Computed values

DFT (r2SCAN) gives CaCN₂ (R3̄m, no. 166) a unit-cell edge length a of 3.689 Å, a unit cell dimension c of 14.83 Å, a ρ of 2.284 g/cm^3, an avg. NN distance rNN of 1.539 Å and an average distance between Ca and its 6 nearest neighbours of 2.465 Å. Measurements on CaCN2 (R-3m) find a = 3.68, c = 14.88 Å (F5_1 type) and a density of 2.29 g/cm³ (trigonal, 293 K).
hybrid DFT (HSE06) gives TaFeNiAl (F4̄3m, no. 216) (lattice parameters set to TaFeIrAl values) a lowest Γ-point phonon frequency excluding acoustic modes (imaginary reported as negative) of 169.2 cm⁻¹.
DFT (PBEsol) gives NaScO₂ (R3̄m, no. 166) (pressurized to 12 GPa) an average volume per atom of 14.2 Å3/atom.
SevenNet-l3i5 (machine-learned potential) predicts that ilmenite NiTiO₃ (uniaxial strain ∥ [0001]: -1.5%, transverse dimensions constant) (remark: not the ground state) has a lowest Γ-point phonon frequency excluding acoustic modes (imaginary reported as negative) of 172.6 cm⁻¹.
DD-PBE0 gives SrSiN2 (I-42d) (on the lattice of SrGeN2) a theoretical minimum direct band gap of 4.704 eV. Measurements on unstrained SrSiN2 (P21/c) find a band gap of 4.2 eV (powder, diffuse reflectance).
CAM-B3LYP gives Mg₂Zn₃S₃Te₂ (R3m, no. 160) (remark: doubtful: the k-mesh, or the interpolation on it, may be too coarse) a theoretical band gap of 4.95 eV.
PBEsol+D3(BJ) predicts that BaAg₂AlS₄ (I222, no. 23) (remark: doubtful: it includes the strain energy of another functional's geometry) has an E_f of -1.01 eV per atom.
DFT (r2SCAN) gives NbSi₄C₅ (I4̄, no. 82) an average volume per atom of 11.1 Å3/atom.
TM predicts that Sn₃Zn₂SeSTe₃ (Cm, no. 8) has a theoretical minimum direct band gap of 0.750 eV.
DFT (PBEsol) predicts that CaZn₃In (I4mm, no. 107) has a lowest Γ-point phonon frequency excluding acoustic modes (imaginary reported as negative) of 54.84 cm⁻¹.
PET-OMat-S (machine-learned potential) gives HfTe (I4₁md, no. 109) (remark: without LO-TO splitting) a highest phonon wavenumber at q = 0 (without LO–TO splitting) of 182 cm⁻¹.
DFT (r2SCAN) predicts that InGeTe₂ (R3̄m, no. 166) has an E_f of -0.18 eV per atom.
PET-MAD-S 1.6 (machine-learned potential) predicts that SrLaS₂F (P4/nmm, no. 129) (remark: doubtful: the cell is unstable against strain in DFT) has a Hill shear modulus of 19.27 GPa, a modulus of elasticity (Hill average) of 51.86 GPa, a single-crystal elastic constant C11 of 107.5 GPa, a single-crystal elastic constant C12 of 37.61 GPa, a single-crystal elastic constant C13 of 34.78 GPa and a single-crystal elastic constant C33 of 81.11 GPa.
DFT (r2SCAN) predicts that InAl₂As₂Sb (Cm, no. 8) has an electron effective mass m* of 0.11 m₀.
DFT (PBEsol) gives Cs₂MgI₂Cl₂ (I4/mmm, no. 139) (uniaxial strain ε = -1.5% along [100]) a lowest Γ-point phonon frequency excluding acoustic modes (imaginary reported as negative) of 34.82 cm⁻¹, a mean clamped-ion dielectric constant of 3.296 and a zero-frequency electronic refractive index (directional average) of 1.815.
hybrid DFT (HSE06) predicts that TiMoGeC₃ (P3m1, no. 156) has a theoretical band gap of 0.00 eV.